Calculated properties

| Compound | Space group | Case | Method | Remark | Result | measured |
|---|---|---|---|---|---|---|
| TaFe6Ga | P4/mmm, #123 | - | LAK | - | D(E) averaged from about 0.2 eV below to about 0.2 eV above EF 0.611 states/eV per atom; degree of spin polarisation around EF -16.80 %; highest spin moment of any atom 2.530 μB | - |
| C2H6Hg | P2_1/c, #14 | - | CAM-B3LYP | - | calculated lowest direct bandgap 8.204 eV | - |
| VRe2 | Fd-3m, #227 | - | MACE-MPA-0 (machine-learned potential) | - | lowest zone-center optical phonon frequency (negative if imaginary) -39.05 1/cm | - |
| RuPt4Ni3Si4 | Pm, #6 | - | DFT-PBEsol | - | volume per atom 12.8 A^3/atom | - |
| Na3BrI2 | Imm2 | - | PET-OMAD-S (machine-learned potential) | - | volume per atom 40.7 A^3/atom | - |
| CIN | Pmmn, #59 | - | rVV10 | - | bulk modulus 14 GPa | - |
| Cu3AsS4 | Fmm2, #42 | - | DFT-PBEsol | doubtful: it relaxed to a cell whose proportions differ from the given one's by over 8% | volume per atom 17.8 A^3/atom | Cu3AsS4 (Pmn21): volume 18.27 Å³/atom (diffraction) |
| Hf2TiS6 | P-31m, #162 | - | rev-vdW-DF2 | - | volume per atom 20.9 A^3/atom | - |
| Ca4NiAg3 | Pmm2 | - | PET-OMat-S (machine-learned potential) | - | volume per atom 25.9 A^3/atom | - |
| Au6Cu2Zn | Fmmm | - | DFT-r2SCAN | - | bulk modulus 149 GPa | - |
| CsKSe | P4/nmm | on the lattice of CsTlSe | M08-HX | - | lowest photon energy hν with α ≥ 10 μm⁻¹ 5.106 eV; reflectivity at 589 nm 8.640 %; index of refraction at 589 nm 1.833; imaginary part of the refractive index at 589 nm 0.000; index of refraction at 193 nm 2.626; imaginary part of the refractive index at 193 nm 1.313 | - |
| SnNb2O6 | C2/c, #15 | uniaxially strained by -3.6% along [100] | DFT-PBEsol | - | hole effective mass (harmonic mean over directions) 0.793 m_e; energy difference ΔE with respect to the unstrained lattice 7.323 meV atom⁻¹; uniaxial stress σ (positive in tension) -4.795 GPa | - |
| Cu2ZnGeS4 | Ama2, #40 | (100) in-plane biaxial strain of +1.5% | PET-OMat-S (machine-learned potential) | - | energy difference ΔE with respect to the unstrained lattice 1.992 meV atom⁻¹; average of the two in-plane principal stresses (tension taken as positive) 1.115 GPa | - |
| NaCl | R3m, #160 | (11-20) in-plane biaxial strain of +1.5% | DFT-r2SCAN | doubtful | hole effective mass (harmonic mean over directions) 2.600 m_e | - |
| Sr2Cu2MgO2Se2 | I4/mmm, #139 | 8 GPa | DFT-HSE06 | - | calculated band gap Eg 2.92 eV | - |
| Ti3V3C4 | P3m1, #156 | - | PET-OMat-S (machine-learned potential) | - | ΔEf -0.55 eV per atom | - |
| FrKLiAuTe2 | P3m1, #156 | - | PET-MAD-S 1.6 (machine-learned potential) | - | G_VRH 13.79 GPa; Young's modulus E in the Hill approximation 34.70 GPa; elastic modulus C11 55.82 GPa; elastic modulus C12 25.10 GPa; elastic modulus C13 8.79 GPa; elastic modulus C33 32.26 GPa | - |
| CsBi4Te6 | C2/m, #12 | - | DFT-PBEsol | - | volume per atom 36.1 A^3/atom | volume 36.49 Å³/atom (293 K, diffraction) |
| InAlP2 | P-4m2 | - | DFT-PBEsol | without LO-TO splitting | maximum zone-center phonon frequency (no LO-TO splitting) 413 1/cm | - |
| SnAt2 | P6_3mc, #186 | - | r2SCAN+rVV10 | - | calculated band gap Eg 1.25 eV | - |
| Ta2Ni12Si7 | P-3 | - | DFT-r2SCAN | - | D(E) averaged from about 0.4 eV below to about 0.4 eV above EF 0.551 states/eV per atom | - |
| NiW8 | I4/mmm, #139 | - | DFT (LDA) | - | D(E) averaged from about 0.2 eV below to about 0.2 eV above EF 0.820 states/eV per atom | - |
| Fr4K2ICl5 | P-3m1 | at 6 GPa | DFT-HSE06 | - | relative volume change -22.78 % | - |
| ScB4As5 | I-4, #82 | - | PET-MAD-S 1.6+D3(BJ) (machine-learned potential) | without LO-TO splitting | maximum zone-center phonon frequency (no LO-TO splitting) 613 1/cm | - |